## BaZnO2 (P3_121, #152), +2% [0001] uniaxial strain
WC results
me*: 0.35 m₀

## zinc-blende CdSe (F-43m), +2.4% biaxial strain in the (110) plane, other dimensions held
SCAN results
me*: 0.08 m₀
experimental value: CdSe (F-43m): electron mass = 0.119 m_e (film, doped, 10.5 nm, 4.2 K, cyclotron resonance)

## cubic perovskite KTaO3, (110) in-plane biaxial strain of +1%
GLLB-SC results
me*: 0.53 m₀
experimental value: unstrained KTaO3 (perovskite, Pm-3m): electron mass = 0.8 m_e (density-of-states, Seebeck coefficient)

## Cd4GeSiO8 (P2/m, #10), (010) in-plane biaxial strain of +2.4%
MGGAC results
me*: 0.21 m₀

## Ge2HfCl7F (Cm, #8)
rev-vdW-DF2 results
remark: doubtful
me*: 0.68 m₀

## Li2CsICl2 (I-42m, #121)
rMS-RPBEl results
me*: 0.44 m₀

## GeTiO3 (P4mm), at 4 GPa
r2SCAN results
remark: doubtful
me*: 1.14 m₀

## YScAl2N4 (I-4m2)
v2-sregTM results
remark: doubtful
me*: 0.37 m₀

## HgTl2PbBr4 (C2/m), -1% biaxial strain in the (100) plane
PBEsol results
me*: 0.29 m₀

## C3H7NO2Se (P2_12_12_1, #19)
HSE12s results
me*: 3.74 m₀

## NbF5 (P4/n), at 3 GPa
vdW-DF results
me*: 3.06 m₀

## C2H8CdI2N4Te2 (P2_1/c, #14)
rVV10 results
me*: 0.93 m₀